DFT results

Crystal; Symmetry; Case; Theory; Remark; Result; experiment
tetragonal CaAuCuGe2; I-4m2; -; r2SCAN+rVV10; -; electronic density of states near the Fermi level (within about 0.2 eV) 0.292 states/eV per atom; -
monoclinic HfS3 (hafnium trisulphide); P21/m; shear strain of +5.4% between the [100] and [010] directions; r2SCAN+D3(BJ); without LO-TO splitting; ω_max(Γ) 534 cm-1; unstrained HfS3 (P21/m): highest zone-centre phonon 525 cm⁻¹ (Bu diatomic S-S stretch, infrared transmission)
LiBiS2; R-3m; +0.75% biaxial strain in the (0001) plane; r²SCAN; -; "strain energy per atom 0.769 meV atom⁻¹; mean in-plane normal stress in the tension-positive convention 0.825 GPa"; -
hexagonal NaLa2C3O9F; P-6m2; -; r2SCAN+D3(BJ); -; effective mass of electrons 2.64 m_e; -
tetragonal Fr2RbBiH2F4; I4/mmm; -; HSE12; -; "directional harmonic mean hole mass ⟨1/mh*⟩⁻¹ 0.844 m_e; frequency of the highest optical mode at Γ in the computed cell 1254 cm-1"; -
tetragonal WRuIr2; P4/mmm; -; PBEsol; -; ΔHf -0.3 eV per atom; -
B1 tantalum monocarbide; -; -1.5% (110) biaxial strain; r²SCAN; -; minimum optical phonon frequency ω_min at the Γ point (imaginary modes negative) 541.6 cm-1; -
tetragonal NbRuCo2; P4/mmm; -; r²SCAN; -; "electronic density of states near the Fermi level (within about 0.2 eV) 0.904 states/eV per atom; ⟨vF⟩ 3.551 10⁵ m/s"; -
rhombohedral Ga2O3 (gallia); R3m; -0.5% (0001) biaxial strain; B1WC; -; calculated Eg 3.5 eV; unstrained Ga2O3 (β): band gap 4.6 eV (bulk sample, REELS)
cubic Laves phase CaAl2; -; -; AM05; -; volume per atom 21 Å³/atom; volume 21.49 Å³/atom (diffraction)
orthorhombic In2Te; Cmcm; -1% (100) biaxial strain; r²SCAN; -; volume per atom 30 Å³/atom; -
orthorhombic HfRuFeSi; Imm2; -; HSE06; -; volume per atom 14 Å³/atom; -
monoclinic BaAs; C2/m; -; PBEsol; -; ΔHf -1.0 eV per atom; -
rhombohedral MgCu2WO6; R3; -; PBEsol; -; ΔHf -1.6 eV per atom; -
orthorhombic MgSnO3 (magnesium metastannate); Pnma; -; PBEsol; -; volume per atom 11 Å³/atom; -
tetragonal Ti3Mo2Pt; P4/mmm; pressure: 6 GPa; r²SCAN; without LO-TO splitting; ω_max(Γ) 312 cm-1; -
tetragonal AgLiAl2Se4; I-4; -; WC; doubtful; directional harmonic mean hole mass ⟨1/mh*⟩⁻¹ 1.415 m_e; -
CaSiN2; I-42d; -; AFQMC; -; E_coh 5.473 eV per atom; -
monoclinic MnCoNi3; Cm; -; PBEsol; -; calculated Eg 0.0 eV; -
PtCoO2; R-3m; +2.4% biaxial strain in the (0001) plane; PBEsol; -; minimum optical phonon frequency ω_min at the Γ point (imaginary modes negative) 160.7 cm-1; -
monoclinic Ag4SiGeS6; Cm; -; r²SCAN; -; calculated Eg 0.4 eV; -
rhombohedral Pt3Te2; R32; -; HISS; -; calculated Eg 0.0 eV; -
trigonal BaZnO2 (barium zinc oxide); P3121; -1% [1-100] uniaxial strain; PBEsol; -; minimum optical phonon frequency ω_min at the Γ point (imaginary modes negative) 68.97 cm-1; -
cubic Nb2CrRu; Fm-3m; -; N12-SX; -; calculated Eg 0.0 eV; -